DFT results

## Mo2Pt3Pd [Pmm2]
PBE results
calculated bandgap energy: 0.0 eV

## NbP [I41md]
HSE06 results
remark: doubtful: the step to a band edge, which was taken from another method's bands, may not hold here
calculated bandgap energy: 0.0 eV
observed: band gap = 0 eV (a metal, no gap)

## HfTi3O8 [Cm], +2.4% biaxial strain parallel to (010)
HSEsol results
calculated bandgap energy: 4.4 eV

## AlN [Fm-3m]
GLLB-SC results
calculated bandgap energy: 7.5 eV
observed: AlN (P63mc): band gap = 6.1 eV